First-principles data

| Compound | Space group | System | measured | Theory | Remark | Result |
|---|---|---|---|---|---|---|
| monoclinic Cd$_{3}$HgSe$_{2}$STe | No. 8 | - | - | PET-MAD-S 1.6 (machine-learned potential) | - | compression modulus 46 GPa |
| permingeatite (Cu$_{3}$SbSe$_{4}$) | - | - | band gap 0.31 eV (300 K, reported gaps scatter widely, probably defects, absorption) | HISS | doubtful | calculated E$_{g}$ 0.80 eV |
| C49 zirconium disilicide | - | +3% [100] uniaxial strain, lateral dimensions fixed | - | HSE06 hybrid DFT | without LO-TO splitting | top zone-centre optical mode 434 1/cm |
| tetragonal iridium(IV) selenide | No. 136 | - | IrSe2 (Pnma): volume 19.35 Å³/atom (diffraction) | GAM | - | average volume per atom 21.7 Å³ per atom |
| HfV2Al2In2 | Imm2 | - | - | PET-OMat-S (machine-learned potential) | - | transverse sound velocity v$_{t}$ of the polycrystalline aggregate 2.901 km/s; θ$_{D}$ from the mean sound velocity 367.8 K |
| trigonal MgBe$_{4}$CdTe$_{6}$ | No. 143 | - | - | GGA-PBEsol | - | m$_{e}$* 0.44 m₀ |
| Ba2NH | R3m | - | Ba2NH (R-3m): volume 23.97 Å³/atom (293 K, diffraction) | PET-MAD-S 1.6+D3(BJ) (machine-learned potential) | - | average volume per atom 23.0 Å³ per atom |
| tetragonal CrPt$_{5}$ | No. 123 | - | - | r2SCAN+rVV10 | doubtful: it includes the strain energy of another functional's geometry | formation energy from the elements -0.14 eV per atom |
| D1a WNi$_{4}$ | - | - | - | CHGNet 0.3.0 (machine-learned potential) | - | lowest zone-center optical phonon frequency (negative if imaginary) 112.4 1/cm |
| rhombohedral AgHg$_{2}$Ga | No. 160 | - | - | r2SCAN meta-GGA | - | density of states N(E) averaged over approximately E$_{F}$ ± 0.2 eV 0.293 states/eV per atom; avg. Fermi velocity v$_{F}$ 9.296 10⁵ m/s |
| tetragonal IrCuAl$_{6}$ | No. 123 | - | - | MACE-MPA-0 (machine-learned potential) | - | formation energy from the elements -0.27 eV per atom |
| InAl3S4 | P63mc | - | - | HSE06+D3(BJ) | - | m$_{e}$* 0.55 m₀ |
| cubic Ca$_{2}$PdRh | No. 225 | - | - | GGA-PBEsol | - | room-temperature resistivity 4.5 μΩ·cm |
| rhombohedral KB$_{2}$SbO$_{6}$ | No. 148 | - | KB2SbO6 (Cc): volume 12.15 Å³/atom (293 K, diffraction) | SevenNet-l3i5 (machine-learned potential) | - | average volume per atom 13.0 Å³ per atom |
| tetragonal AuHg$_{2}$AlS$_{4}$ | No. 121 | - | - | PET-OMat-S+D3(BJ) (machine-learned potential) | without LO-TO splitting | top zone-centre optical mode 419 1/cm |
| tetragonal Ta$_{3}$FeRh$_{2}$ | No. 123 | at the lattice parameters of Hf$_{3}$FeRh$_{2}$ | - | LAK | - | magnetic moment 0.04 μ_B/atom |
| monoclinic Lu$_{5}$ScBi$_{3}$Te$_{3}$ | No. 8 | - | - | r2SCAN meta-GGA | - | crystallographic density D$_{x}$ 9.451 g cm⁻³; mean nearest-neighbour distance 3.021 Å; a 7.475 Å; cell length b 12.94 Å; c 7.438 Å; lattice parameter β (conventional cell) 109.6 degrees |
| tetragonal Al$_{5}$P$_{2}$As$_{2}$Sb | No. 119 | - | - | SOGGA | - | formation energy from the elements -0.30 eV per atom |
| tetragonal PtPd$_{2}$Cu | No. 123 | - | - | HSE06 hybrid DFT | - | lowest zone-center optical phonon frequency (negative if imaginary) 130.4 1/cm |
| trigonal TaWNb$_{2}$C$_{4}$ | No. 156 | - | - | PET-OMat-S (machine-learned potential) | - | lowest zone-center optical phonon frequency (negative if imaginary) 85.72 1/cm |
| tetragonal PdZnIn$_{4}$ | No. 123 | - | - | GGA-PBEsol | without LO-TO splitting | top zone-centre optical mode 172 1/cm |
| monoclinic CsBiSeS | No. 8 | - | - | r2SCAN meta-GGA | - | m$_{e}$* 0.23 m₀ |
| rhombohedral Hf$_{2}$SnN | No. 166 | at the lattice parameters of Ti$_{2}$SnN | - | mBEEF | - | density of states N(E) averaged over approximately E$_{F}$ ± 0.2 eV 0.394 states/eV per atom; avg. Fermi velocity v$_{F}$ 6.836 10⁵ m/s |
| monoclinic Sc$_{2}$HfO$_{5}$ | No. 15 | - | - | r2SCAN meta-GGA | - | average volume per atom 12.3 Å³ per atom |